chlorargyrite (silver monochloride), -1.5% uniaxial strain parallel to [001] | PET-MAD-S 1.6 (machine-learned potential) | volume per atom 21.4 Å³ per atom [measured: unstrained AgCl (Fm-3m): volume 21.33 Å³/atom (diffraction)]
Ga2Se2Te [R-3m] | vdW-DF | volume per atom 27.2 Å³ per atom [measured: Ga2Se2Te (I41md): volume 28.26 Å³/atom (diffraction)]
ScGaAl2N4 [P-42m], -0.8% biaxial strain in the (001) plane | DFT (PBEsol) | volume per atom 11.5 Å³ per atom
MnTe [Cmcm] | r2SCAN meta-GGA (remark: doubtful: it relaxed to a cell whose proportions differ from the given one's by over 8%) | volume per atom 24.7 Å³ per atom [measured: MnTe (P63/mmc): volume 25.70 Å³/atom (300 K, diffraction)]